DFT results

compound	space group	system	experiment	functional	volume [Å³/atom]
tetragonal ZrSnO₄	I4̄m2	+2.4% biaxial strain in the (001) plane	-	PET-OMat-S (machine-learned potential)	15
Pb2Cd2SSe3	R3m	-	-	SevenNet-l3i5 (machine-learned potential)	26
BaSrW2O8	I-4	-	-	r2SCAN meta-GGA	16
monoclinic RbSnInBr₄Cl₂	C2	-	-	vdW-DF-cx	36
orthorhombic MgHgZnS₃	Imm2	-	-	r2SCAN+D3(BJ)-ATM	22
rhombohedral Al₄Sb₃As	R3̄m	at 1.5 GPa	-	r2SCAN meta-GGA	22
orthorhombic Ga₃AlN₂P₂	Amm2	-	-	r2SCAN+rVV10+SOC	15
trigonal Li₂BaCaAs₂	P3̄m1	-	-	optB88-vdW	24
β-Sn	I41/amd	-0.8% biaxial strain in the (100) plane	unstrained Sn (I41/amd): volume = 27.05 Å³/atom (diffraction)	LAK	30
Na2La2SSe3	P3m1	-	-	SevenNet-0+D3(BJ) (machine-learned potential)	27
rhombohedral InB₄P₃As₂	R3m	at 6 GPa	-	HSE06 hybrid DFT	14
tetragonal LaNiGe₂Sn	I4mm	-	-	HSE06 hybrid DFT	20